Simulation summary

According to TPSS, Li5HfNAs2 (#123) has a volume per atom of 15.1 Å3/atom.
At the GFN1-xTB (tight binding) level, ordered Si0.5Sn0.5 (#156) shows a volume per atom of 27.2 Å3/atom.
At the PET-OMAD-S (machine-learned potential) level, otavite (CdCO3) (#167) (+1.5% biaxial strain parallel to (10-10)) shows a volume per atom of 11.6 Å3/atom. As measured, unstrained CdCO3 (R-3c) has a volume of 11.39 Å³/atom (diffraction).
According to BLYP, Ta2MoN3 (P-6m2) (at 4 GPa) has a volume per atom of 11.0 Å3/atom.
According to PBE+D3(BJ), W4S5Se3 (Pm) (-0.5% biaxial strain in the (001) plane) has a volume per atom of 18.2 Å3/atom.
According to CHGNet 0.3.0 (machine-learned potential), wurtzite InP (#186) has a volume per atom of 26.4 Å3/atom. In experiments on InP (F-43m), the volume is 25.41 Å³/atom (diffraction).
According to MACE-MPA-0 (machine-learned potential), InMnO3 (indium manganese oxide) (#194) has a volume per atom of 12.2 Å3/atom.
At the PBEsol level, RbSn2PCl6 (#123) (-2.4% biaxial strain parallel to (100)) shows a volume per atom of 29.0 Å3/atom.
At the PBE level, WAs2 (tungsten arsenide) (#12) shows a volume per atom of 17.4 Å3/atom.
According to CHGNet 0.3.0 (machine-learned potential), Fe3Au3O8 (iron gold oxide) (#155) (-3% biaxial strain parallel to (0001)) has a volume per atom of 13.1 Å3/atom.
At the PBE level, CaCdHg6S8 (calcium cadmium mercury sulfide) (#111) (at p = 2 GPa) shows a volume per atom of 26.4 Å3/atom.
At the PBE level, MnPtSe2 (P-3m1) shows a volume per atom of 18.7 Å3/atom.
According to PBEsol, In2AlP3 (indium aluminum phosphide) (#119) has a volume per atom of 23.6 Å3/atom.
At the PBE level, Sn2Ge5Si5 (P3m1) shows a volume per atom of 24.3 Å3/atom.
According to GFN1-xTB (tight binding), GeSi2 (#8) (-2% strain applied along the [010] axis) has a volume per atom of 22.5 Å3/atom.
At the PET-OMat-S (machine-learned potential) level, ordered Hf0.25Ti0.75Si2 (#38) (-2% biaxial strain parallel to (100)) shows a volume per atom of 14.5 Å3/atom.
At the PBEsol level, GeMoO5 (#31) shows a volume per atom of 12.2 Å3/atom.
According to PBE+D3(BJ), CdCl2-type NiCl2 (-1% biaxial strain parallel to (0001)) has a volume per atom of 19.3 Å3/atom. In experiments on unstrained NiCl2 (R-3m), the volume is 20.31 Å³/atom (diffraction).
At the PBEsol level, Al2PSb (R3m) (-1% biaxial strain in the (10-10) plane) shows a volume per atom of 24.3 Å3/atom.
According to SevenNet-l3i5 (machine-learned potential), TiZr2O6 (titanium zirconium oxide) (#139) has a volume per atom of 10.8 Å3/atom.
At the rigid-ion Morse (force field) level, MgCoO2 (magnesium cobalt oxide) (#160) (remark: not the ground state) shows a volume per atom of 12.1 Å3/atom.
According to optB88-vdW, GeS (#216) has a volume per atom of 28.7 Å3/atom. Experimentally, GeS (Pnma) has a volume of 20.48 Å³/atom (diffraction).
At the r2SCAN level, Ga3P2As (#44) shows a volume per atom of 21.0 Å3/atom.
According to SevenNet-l3i5 (machine-learned potential), Na2PbSnO4 (sodium lead tin oxide) (#187) (at p = 5 GPa) has a volume per atom of 15.3 Å3/atom.
At the MACE-MPA-0+D3(BJ) (machine-learned potential) level, ordered Ba0.5Sr0.5TiO3 (#123) (-0.5% biaxial strain parallel to (110)) shows a volume per atom of 12.4 Å3/atom.
According to PBE+D3, 2H-CuGaO2 (#194) has a volume per atom of 11.2 Å3/atom. In experiments on CuGaO2 (R-3m), the volume is 11.32 Å³/atom (diffraction).
According to PBE, Gd2EuO3 (gadolinium europium oxide) (#44) (+4.5% strain applied along the [100] axis) has a volume per atom of 20.2 Å3/atom.
At the EAM (force field) level, Co2PtPd intermetallic (#47) (-1.5% biaxial strain parallel to (001)) shows a volume per atom of 12.8 Å3/atom.
At the PBE level, CsCl (cesium chloride) (#221) (-4.5% biaxial strain parallel to (110)) shows a volume per atom of 35.0 Å3/atom. Experiment gives unstrained CsCl (Pm-3m) a volume of 34.84 Å³/atom (diffraction).
At the rSCAN level, RbSr2AsI2 (#187) shows a volume per atom of 39.7 Å3/atom.
According to PBEsol+D3(BJ), Cu2AuIn intermetallic (#216) (at p = 16 GPa) has a volume per atom of 13.6 Å3/atom.
According to LAK, rock-salt NaBr (#225) (-3.6% biaxial strain parallel to (001)) has a volume per atom of 24.3 Å3/atom. When unstrained NaBr (Fm-3m) is measured, the volume is 26.64 Å³/atom (diffraction).